Crystal; Symmetry; Case; Functional; Remark; Result; measured
TiV₃C; #62; hydrogen at an interstitial site; DFT (r2SCAN); -; change of the cell's net moment with one H atom added 0.00 μB; -
YPt2Si2; P4/nmm; -; DFT (r2SCAN); -; calculated band gap 0.00 eV; band gap = 0 eV (a metal, no gap)
Mg2Co3Si; R-3m; -; DFT (r2SCAN); -; "density 5.30 g/cm³; energy above competing phases -27 meV/atom; cohesive energy 3.91 eV/atom; states at Fermi level 0.56 per eV per atom"; -
defect chalcopyrite ZnGa2Te4; I-4; -; DFT (r2SCAN); -; volume 30.8 Å³/atom; -
rock-salt indium phosphide; -; -; DFT (r2SCAN); -; volume 20.7 Å³/atom; InP (F-43m): volume = 25.03 Å³/atom (diffraction)
TiV₂Se₄; #12; -; DFT (r2SCAN); -; bulk modulus 72 GPa; -
HgCdSe₂; #115; gallium at an interstitial site; a hydrogen-like model (on r2SCAN+rVV10's band mass); a hydrogen-like estimate; "defect's donor level by HSE06, below the conduction-band bottom 0.00 eV; defect's deepest level by HSE06, from the nearer band edge 0.03 eV"; -
Pb₃₁CoSe₃₂; #123; -; r2SCAN+rVV10; -; energy of formation -0.64 eV/atom; -
stibnite (antimony trisulfide); -; -; r2SCAN+rVV10; -; net moment 0.00 μB/atom; -
chalcopyrite magnesium germanium arsenide; -; -; the study of doping limits (r2SCAN+rVV10, against HSE06's band edges); -; "n-type doping limit below the conduction-band bottom 0.17 eV; p-type doping limit above the valence-band top 0.14 eV; lower doping limit 0.14 eV"; -
pyrochlore cadmium pyrotantalate; -; -; r2SCAN+rVV10; -; surface energy of the lowest termination of (001) 1.467 J/m²; -
AgHg₃Cl₈; #2; -; hybrid DFT (HSE06); -; calculated band gap 1.64 eV; -
(112̄1)-oriented SrMg₅ surface; #191; -; r2SCAN+rVV10; -; surface energy 0.78 J/m2; -
(101̄0)-oriented SrCu₂Al₃ surface; #191; -; DFT (r2SCAN); on the SrAl side of (10−10), next to Al, Cu and Sr; "barrier to splitting adsorbed N2 in r2SCAN 1.00 eV; energy of N2's fragments side by side in r2SCAN -2.18 eV; transition-state energy for splitting N2 in r2SCAN 0.733 eV"; -
Rb₄Ca₃F₁₀; #139; -; r2SCAN+U, scaled to measurement; -; energy of Mn²⁺'s emission from r2SCAN+U 2.16 eV; -
Mo₁₁RhSi₂₄; #1; -; r2SCANh; -; "largest atomic moment 0.16 μB; magnetisation 0.02 T"; -
(100)-oriented Zr₃As surface; #86; -; DFT (r2SCAN); -; work function 3.36 eV; -
WC-type tantalum nitride; -; lithium at an interstitial site; DFT (r2SCAN); -; "binding energy of one added Li atom -3.26 eV; voltage for one added Li atom -3.26 V; volume that one added Li atom takes up 5.8 Å³; change of the cell's net moment with one Li atom added 0.00 μB"; -
Ba₂Au₁₇; #166; -; DFT (r2SCAN); -; "density 15.51 g/cm³; energy above competing phases -2 meV/atom; cohesive energy 3.56 eV/atom; states at Fermi level 0.18 per eV per atom"; -
Mg₆AgGa₅; #65; -; DFT (r2SCAN); -; energy of formation -0.14 eV/atom; -
AgCuZnSnTe₄; #82; -; DFT (r2SCAN); -; energy of the cheapest swap of two unlike atoms 0.08 eV; -
(100)-oriented Si₂BP surface; #122; -; DFT (r2SCAN); -; surface energy 1.73 J/m2; -
ruthenium tetracarbonyl (RuC₄O₄); #72; -; r2SCAN+rVV10; -; net moment 0.00 μB/atom; -
Zr2GeAsTe2; P-4m2; -; DFT (PBEsol); -; energy of formation -0.91 eV/atom; -
(0001)-oriented rhombohedral cadmium titanate surface; -; -; DFT (r2SCAN); about 1.3 eV more on a face of like energy; "semilocal electron affinity 2.30 eV; semilocal ionisation energy 5.82 eV"; -
GdNi₂Ga; #51; -; r2SCAN+rVV10; -; "shear modulus 51 GPa; Young's modulus 132 GPa"; -
(112)-oriented HfPdGe surface; #62; -; DFT (r2SCAN); -; surface energy 1.86 J/m2; -
M'-holmium tantalate; -; -; DFT (r2SCAN); -; "depth of the self-trapped hole's level 1.91 eV; hole self-trapping energy 0.50 eV"; -
Al2SiTe; I-42d; -; HSEsol; -; energy of formation -0.19 eV/atom; -
TmPt₂B; #180; -; DFT (r2SCAN); 4f moments left out; net moment 0.00 μB/atom; -
(0001)-oriented Zr₂B surface; #166; -; DFT (r2SCAN); -; surface energy 1.75 J/m2; -
Hf5Si4; P41212; dilute Ti solute; DFT (r2SCAN); -; "heat of solution of Ti -0.88 eV; heat of solution of Ti at saturation 0.09 eV; change of volume by one atom of Ti -4.9 Å³"; -